| compound | symmetry | method | energy of formation [eV/atom] | experiment |
|---|---|---|---|---|
| Bi7Cr3Cs3Sb2 | P1 | DFT-r2SCAN | -0.18 | - |
| B2 NiGa | Pm-3m | DFT-r2SCAN | -0.36 | formation enthalpy = -89.7 kJ/mol (give or take 0.02, by high-temperature direct synthesis calorimetry) |